Computed values

CsCuC2 (P4/mmm, #123) / DFT-PBEsol / elastic constant C33 288.0 GPa / elastic constant C44 0.83 GPa / Poisson's ratio (Hill average) 0.308
SrSn2As2 (R-3m) / DFT-PBEsol / bulk modulus 48 GPa
zinc-blende ZnS / r2SCAN+D4 / theoretical smallest direct gap 2.755 eV [experiment: band gap 3.68 eV (zinc blende, direct, bulk)]
LaY2In3 (P4/mmm) / DFT-HSE06 / theoretical band gap 0.00 eV
CdZnS2 (P-4m2, #115) / PET-MAD-S 1.6 (machine-learned potential) / formation energy -0.91 eV per atom
CsKNa2Te2 (P4mm, #99), biaxially strained by +1.2% in the (110) plane / mBEEF / volume 38.9 Å³ per atom
C5H3ClN2O2 (P1, #1) / r2SCAN+D3(BJ) / volume 11.2 Å³ per atom [experiment: volume 11.50 Å³/atom (100 K, diffraction)]
Mg2STe (P3m1, #156), uniaxial [0001] strain of -1% / DFT-HSE06 / theoretical smallest direct gap 2.446 eV / energy relative to the unstrained cell 0.471 meV/atom / uniaxial stress, positive in tension -0.536 GPa